Simulation summary

orthorhombic SnPb₂S₂Se (space group No. 44), uniaxial [100] strain of -1% by LDA → calculated energy band gap 0.0 eV
Ga2S3 (space group Imm2), at 6 GPa by HSE06@PBE → calculated energy band gap 2.6 eV [experiment: Ga2S3 (monoclinic, Cc) at ambient pressure: band gap = 3.05 eV (single crystal, 300 K, thermoreflectance)]
tetragonal InBSb₂ (space group No. 115), -1% biaxial strain parallel to (001) by r²SCAN → calculated energy band gap 0.0 eV
tetragonal RuTiSr₂O₆ (space group No. 87), +1.6% biaxial strain parallel to (001) by AM05 → calculated energy band gap 0.0 eV
trigonal ordered Mg₀.₅Cd₀.₅S (space group No. 156), uniaxial [112̄0] strain of +1.5% by BLYP → calculated energy band gap 1.8 eV
Mn3Sn (space group P63/mmc), +1.6% biaxial strain in the (0001) plane, other dimensions held by GGA-PBEsol → calculated energy band gap 0.0 eV
hexagonal VMoN₂ (space group No. 187), at the lattice parameters of MoNbN₂ by LDA → calculated energy band gap 0.0 eV
monoclinic Al₂InAsP₂ (space group No. 8) by GW (G0W0@LDA) → calculated energy band gap 2.1 eV
GaIn₄AlTe₃Se₃, two-dimensional structure, +0.75% in-plane biaxial strain by HSE06@PBE → calculated energy band gap 2.0 eV
orthorhombic GeSi₂O₆ (space group No. 21), at the lattice parameters of SnSi₂O₆ by PBE0@PBE → calculated energy band gap 6.1 eV
tetragonal zinc phosphide, +1% biaxial strain parallel to (100) by mBJ → calculated energy band gap 1.2 eV [experiment: unstrained Zn3P2 (P42/nmc): band gap = 1.5 eV]
SiGe (space group Pmma) by GW (G0W0@LDA) → calculated energy band gap 0.8 eV [experiment: Si0.5Ge0.5 (alloy, amorphous): optical gap = 1.43 eV (film, hydrogenated a-Si,Ge:H, about 50 at.% Ge, magnetron sputtered, Tauc plot)]